Crystal  Space group  System  lab value  Theory  Remark  Result
hexagonal trititanium aluminide (Ti<sub>3</sub>Al)  P6<sub>3</sub>/mmc, hexagonal  (10-11) facet, 16.8 Å film  -  HSE06  -  surface energy 2.28 J/m²
La2Fe2Al2C  C2/m  Lu substituting for La, 1 in 8  -  PET-OMat-S (machine-learned potential)  -  substitution energy 0.01 eV
V<sub>2</sub>MgO<sub>2</sub>F<sub>8</sub>  -  2D sheet  -  SOGGA  -  ionization energy 9.67 eV
Sn3Ge5Se3Te5  Pm  neutral Sn interstitial, 32-atom cell, from the pure elements  -  HSE06  doubtful: it includes the strain energy of another functional's geometry  formation energy 1.66 eV
Mn2Fe5Co  P-6m2  (11-20) surface, 4.9 Å film  -  HSE06  -  calculated band gap 0.00 eV
tetragonal Rh<sub>3</sub>Sc<sub>2</sub>Y  P4/mmm, tetragonal  -  -  rMS-RPBEl  -  density of states within about 0.4 eV of the Fermi level 0.417 states/eV per atom
Mg3Zn4O7  Imm2  neutral Zn vacancy (site 2 of 2), 28-atom cell, from the pure elements  -  r²SCAN  -  formation energy 6.35 eV
hexagonal Hf<sub>2</sub>N<sub>2</sub>Se  P6<sub>3</sub>/mmc, hexagonal  (11-20) facet, 5.4 Å film  -  GGA-PBEsol  -  electron affinity 4.91 eV
hexagonal Y<sub>3</sub>Ca  P6<sub>3</sub>/mmc, hexagonal  (10-11) facet, 8.5 Å film  -  GGA-PBEsol  -  density of states within about 0.2 eV of the Fermi level 2.184 states/eV per atom
hexagonal InNb<sub>4</sub>SiC<sub>2</sub>  P-6m2, hexagonal  point defect Nb<sub>i</sub>[0], 32-atom cell  -  GGA-PBEsol  -  density of states within about 0.4 eV of the Fermi level 0.417 states/eV per atom
rhombohedral KTO (KTaO<sub>3</sub>)  R-3, rhombohedral  point defect Li<sub>i</sub>[0], 40-atom cell  undoped KTaO3 (Pm-3m): band gap = 3.5 eV (powder, diffuse reflectance)  HSE06  -  calculated widest gap near the Fermi level 5.391 eV; calculated gap between filled and empty levels 0.000 eV
tetragonal Sc<sub>4</sub>AsS<sub>3</sub>  I4/mmm, tetragonal  (100) facet, 10.4 Å film  -  r²SCAN  -  work function 2.96 eV
monoclinic PdNiPt<sub>2</sub>Fe<sub>8</sub>  C2/m, monoclinic  -  -  PBEsol+DMFT  -  largest lasting moment of a d shell in the paramagnet 2.097 μB; largest instantaneous moment of a d shell 2.549 μB
tetragonal ZnAu<sub>2</sub>MgBa  I-4m2, tetragonal  (100) facet, 8.7 Å film  -  r2SCAN+SOC  -  work function 3.30 eV
orthorhombic NiPt<sub>6</sub>Co<sub>2</sub>  Fmmm, orthorhombic  -  -  EAM (force field)  without LO-TO splitting  highest zone-center phonon 236 cm⁻¹
orthorhombic Al<sub>5</sub>Ru<sub>6</sub>Mo  Immm, orthorhombic  (001) facet, 6.3 Å film  -  HISS  -  work function 4.79 eV
tetragonal Pt<sub>8</sub>Ge  I4/mmm, tetragonal  (100) facet, 4.1 Å film  -  SCAN+rVV10  -  work function 5.27 eV
Sn2S3  R-3  -  -  LDA  doubtful: the gap is so narrow that the bands may be inverted  hole mass (harmonic mean over directions) 1.572 m_e
tetragonal Au<sub>2</sub>RhY  I4/mmm, tetragonal  (100) facet, 6.0 Å film  -  r2SCAN+SOC  -  density of states within about 0.2 eV of the Fermi level 0.699 states/eV per atom
orthorhombic Au<sub>3</sub>LaSr  Cmcm, orthorhombic  -  -  r²SCAN  -  formation energy -0.85 eV per atom
NiIn2Te4  I-4  Pt substituting for Ni, 1 in 5  -  r2SCAN+rVV10  doubtful: it includes the strain energy of another functional's geometry  substitution energy 0.09 eV
ferroelectric orthorhombic hafnia  -  point defect In<sub>Hf</sub>, 1 in 8  -  r2SCAN+rVV10  -  net spin moment of the cell 1 μB; largest spin moment on one atom 0.144 μB
monoclinic ZnCsBr<sub>3</sub>  C2/m, monoclinic  (001) facet, 11.6 Å film  -  GGA-PBEsol  -  ionization energy 6.26 eV
tetragonal ZnNi<sub>2</sub>V  P4/mmm, tetragonal  (110) facet, 5.4 Å film  -  PET-OMat-S (machine-learned potential)  -  surface energy 2.21 J/m²
W3Mo3RuIr  #146  platinum dopant on an iridium site (Pt_Ir), 1 in 4  -  PET-OMat-S (machine-learned potential)  -  substitution energy 0.07 eV
monoclinic SnSi<sub>3</sub>CGe<sub>3</sub>  Pm, monoclinic  point defect Bi<sub>Ge</sub> (site 3 of 6), 1 in 12  -  GGA-PBEsol  -  substitution energy 1.37 eV
LuSn2  -  (001) film, about 8 Å thick, with Dy for the outermost Lu  -  GGA-PBEsol  -  mean distance to the nearest neighbour 3.009 Å; height between the outermost atoms 6.673 Å; distance from a replaced site to the nearest atom of the rest of the film 3.079 Å
hexagonal GaZr<sub>2</sub>N  P6<sub>3</sub>/mmc, hexagonal  point defect Pb<sub>Zr</sub>, 1 in 16  -  HSE06  -  density of states within about 0.4 eV of the Fermi level 0.322 states/eV per atom
ScZrTaO6  P42nm  neutral Ta vacancy, 36-atom cell  -  CAM-B3LYP  -  calculated gap between filled and empty levels 4.773 eV; net spin moment of the cell 5 μB; largest spin moment on one atom 1.206 μB
orthorhombic AgKF<sub>2</sub>  Pmma, orthorhombic  -  -  optPBE-vdW  doubtful: it includes the strain energy of another functional's geometry  energy of mixing from AgF and KF in the P63/mmc structure 23.67 meV/atom
Li3AcBi2  P-3m1  (11-20) surface, 9.5 Å film  -  GGA-PBEsol  -  surface energy 0.68 J/m²
rhombohedral Mo<sub>2</sub>V<sub>3</sub>Nb<sub>2</sub>  R-3m, rhombohedral  (0001) facet, 6.2 Å film  -  SOGGA  -  density of states within about 0.2 eV of the Fermi level 1.094 states/eV per atom; spin polarisation near the Fermi level -10.01 %; largest spin moment on one atom 1.920 μB